DFT results

Calculations on MnP2O6 [P-31m] with MACE-MPA-0 (machine-learned potential) yield a C$_{44}$ of 55.04 GPa, a Poisson's ratio (Voigt–Reuss–Hill average) of 0.264, a longitudinal sound speed in the polycrystalline material of 8.252 km/s, a polycrystalline transverse sound velocity of 4.676 km/s and a θ$_D$ from the mean sound velocity of 728.1 K. With MACE-MPA-0 (machine-learned potential), we obtain for rhombohedral Al$_5$P$_3$As$_2$ [R3m, #160] a C$_{44}$ of 35.71 GPa, a Poisson's ratio (Voigt–Reuss–Hill average) of 0.309, a calculated Vickers hardness (empirical relation) of 6.077 GPa, a longitudinal sound speed in the polycrystalline material of 7.093 km/s, a polycrystalline transverse sound velocity of 3.729 km/s and a θ$_D$ from the mean sound velocity of 445.3 K. Calculations on InGaSb2 [P3m1] with DFT (PBEsol) (remark: doubtful) yield a C$_{44}$ of 19.89 GPa, a Poisson's ratio (Voigt–Reuss–Hill average) of 0.298, a calculated Vickers hardness (empirical relation) of 3.323 GPa, a longitudinal sound speed in the polycrystalline material of 3.675 km/s, a polycrystalline transverse sound velocity of 1.971 km/s and a θ$_D$ from the mean sound velocity of 207.8 K. Calculations on chalcopyrite silver indium ditelluride with r2SCAN meta-GGA yield a C$_{44}$ of 19.89 GPa, a Poisson's ratio (Voigt–Reuss–Hill average) of 0.347, a longitudinal sound speed in the polycrystalline material of 3.222 km/s, a polycrystalline transverse sound velocity of 1.558 km/s and a θ$_D$ from the mean sound velocity of 160.8 K. Measurements on it find a longitudinal speed of sound of 3.12 km/s (at room temperature, by ultrasonic pulse-echo, on a polycrystal), a transverse speed of sound of 1.516 km/s (diamond-like, ceramic, ultrasonic resonance interference) and a Debye temperature of 156 K (calorimetric, low-temperature heat capacity). With DFT-LDA, we obtain for CdZn5O6 [P3m1] a C$_{44}$ of 27.37 GPa, a Poisson's ratio (Voigt–Reuss–Hill average) of 0.391, a longitudinal sound speed in the polycrystalline material of 5.635 km/s, a polycrystalline transverse sound velocity of 2.381 km/s and a θ$_D$ from the mean sound velocity of 350.8 K. Calculations on rhombohedral Sn$_2$GeSi [R3m, #160] with PET-OMAD-S (machine-learned potential) yield a C$_{44}$ of 24.18 GPa, a Poisson's ratio (Voigt–Reuss–Hill average) of 0.282, a calculated Vickers hardness (empirical relation) of 4.137 GPa, a longitudinal sound speed in the polycrystalline material of 4.224 km/s, a polycrystalline transverse sound velocity of 2.325 km/s and a θ$_D$ from the mean sound velocity of 255.0 K. Calculations on hexagonal Y$_4$As$_2$S$_3$ [P-6m2, #187] with SevenNet-l3i5 (machine-learned potential) yield a C$_{44}$ of 21.87 GPa, a Poisson's ratio (Voigt–Reuss–Hill average) of 0.349, a longitudinal sound speed in the polycrystalline material of 4.808 km/s, a polycrystalline transverse sound velocity of 2.317 km/s and a θ$_D$ from the mean sound velocity of 262.6 K. Calculations on MgCd4Se3Te2 [R3m] with MACE-MPA-0+D3(BJ) (machine-learned potential) yield a C$_{44}$ of 10.11 GPa, a Poisson's ratio (Voigt–Reuss–Hill average) of 0.368, a longitudinal sound speed in the polycrystalline material of 3.341 km/s, a polycrystalline transverse sound velocity of 1.527 km/s and a θ$_D$ from the mean sound velocity of 163.4 K.